DFT results

Na2InGaSe4 (No. 38) was studied in PBEsol (remark: doubtful), where its mean electronic relative permittivity equals 5.676 and its long-wavelength refractive index (mean over directions) equals 2.382.

C4H9NO3 (No. 19) was studied in r2SCAN+D3(BJ), where its formation energy equals -0.56 eV per atom. When it is measured, the formation enthalpy is -776.3 kJ/mol.